{"formula": "rhombohedral Ag₂AuRuLu₄", "sg": "R-3m", "xc": "vdW-DF-cx", "heat of formation [eV/atom]": -0.5}
{"formula": "rhombohedral Al₂CTe", "sg": "R3m", "xc": "r²SCAN", "remark": "doubtful: it includes the strain energy of another functional's geometry", "heat of formation [eV/atom]": -0.1}
{"formula": "MgSO4", "sg": "Cmcm", "xc": "LDA+U", "electron band mass [m₀]": 0.49}
{"formula": "SnGe2Si5", "sg": "P3m1", "case": "+0.8% biaxial strain in the (0001) plane", "xc": "GGA-PBEsol", "mean atomic volume [Å^3/atom]": 22}
{"formula": "Cu2GaBTe4", "sg": "I-4", "xc": "PET-OMAD-S (machine-learned potential)", "heat of formation [eV/atom]": 0.0}
{"formula": "monoclinic Fe₂Tl₂O₃", "sg": "P2₁/c", "xc": "PBE+U", "lattice constant a [Å]": 6.123, "cell parameter along the b axis [Å]": 6.218, "unit cell dimension c [Å]": 6.646, "conventional-cell β [degrees]": 111.9}
{"formula": "tetragonal RuZrSr₂O₆", "sg": "I4/m", "case": "+3.6% [100] uniaxial strain, lateral dimensions fixed", "xc": "rev-vdW-DF2", "net magnetization [μ_B/atom]": 0.2}
{"formula": "rhombohedral ordered Sn₀.₂Si₀.₈", "sg": "R3m", "case": "in the unit cell of GeSi₄", "xc": "PET-OMat-S (machine-learned potential)", "lowest optical phonon frequency at Γ (imaginary shown as negative) [cm-1]": 39.50}
{"formula": "ferroelectric orthorhombic zirconia", "case": "+1% (001) biaxial strain", "xc": "r²SCAN", "calculated Eg^dir [eV]": 4.509, "experimental value": "unstrained ZrO2 (monoclinic, P21/c): smallest direct gap = 5.3 eV (electron energy loss spectroscopy)"}
{"formula": "hexagonal Sn₂Fe₃Mn₃", "sg": "P-6m2", "xc": "GGA-PBEsol", "lattice constant a [Å]": 5.393, "unit cell dimension c [Å]": 4.200, "ρ [g/cc]": 8.942, "average nearest-neighbor distance [Å]": 2.505}
{"formula": "tetragonal Sr₂K₅As₃", "sg": "I4/mmm", "xc": "GGA-PBE", "ρ [g/cc]": 2.689, "average nearest-neighbor distance [Å]": 3.394, "lattice constant a [Å]": 5.468, "unit cell dimension c [Å]": 24.61, "average distance from the As site to its first coordination shell [Å]": 3.489}
{"formula": "monoclinic ZnGeO₂", "sg": "C2/m", "case": "external pressure of 3 GPa", "xc": "rev-vdW-DF2", "mean atomic volume [Å^3/atom]": 12}
{"formula": "ordered W₀.₅Mo₀.₅Te₂", "case": "two-dimensional structure, biaxial in-plane strain ε = -1.2%", "xc": "PET-MAD-S 1.6 (machine-learned potential)", "elastic strain energy [meV/atom]": 3.049, "average in-plane stress (tensile positive) [N/m]": -1.105}
{"formula": "tetragonal ordered CsCl₀.₅Br₀.₅", "sg": "P4/mmm", "case": "+1.2% (001) biaxial strain", "xc": "GGA-PBEsol", "lowest optical phonon frequency at Γ (imaginary shown as negative) [cm-1]": 35.94}
{"formula": "trigonal Cd₃STe₂", "sg": "P-3m1", "xc": "GGA-PBEsol", "mean density of states in a window of roughly ±0.2 eV centred on EF [states/eV per atom]": 0.296}
{"formula": "NiP2TiSe6", "sg": "C2", "xc": "rev-vdW-DF2", "avg. NN distance at the Ti site (6 neighbors) [Å]": 2.600}